DFT results

Within LDA, a sheet of GaSe (+4% in-plane biaxial strain) (remark: without LO-TO splitting) is found to have a maximum zone-center phonon frequency (no LO-TO splitting) of 297 1/cm.
Within PBEsol, willemite-II Si3N4 (at 12 GPa) (remark: without LO-TO splitting) is found to have a maximum zone-center phonon frequency (no LO-TO splitting) of 971 1/cm. When Si3N4 (beta, P63/m) at ambient pressure is measured, the highest zone-centre phonon is 1045 cm⁻¹ (ceramic, 300 K, micro-Raman).
Within RPBE, ZnLi6O4 (P42/nmc) (+1.5% (001) biaxial strain) (remark: without LO-TO splitting) is found to have a maximum zone-center phonon frequency (no LO-TO splitting) of 664 1/cm.
Nb2PbCaO6 (P4mm) was studied in SevenNet-l3i5 (machine-learned potential) (remark: without LO-TO splitting), where its maximum zone-center phonon frequency (no LO-TO splitting) equals 636 1/cm.
In2PSb (P3m1) was studied in PBE (remark: without LO-TO splitting), where its maximum zone-center phonon frequency (no LO-TO splitting) equals 278 1/cm.
Within PET-MAD-S 1.6 (machine-learned potential), PdTe2 (P-3m1) (at 3 GPa) (remark: without LO-TO splitting) is found to have a maximum zone-center phonon frequency (no LO-TO splitting) of 183 1/cm.
TiSiO4 (P2) was studied in SevenNet-l3i5 (machine-learned potential) (remark: without LO-TO splitting), where its maximum zone-center phonon frequency (no LO-TO splitting) equals 1104 1/cm.
Al4GaSb5 (I-4) was studied in PET-OMAD-S+D3(BJ) (machine-learned potential) (remark: without LO-TO splitting), where its maximum zone-center phonon frequency (no LO-TO splitting) equals 323 1/cm.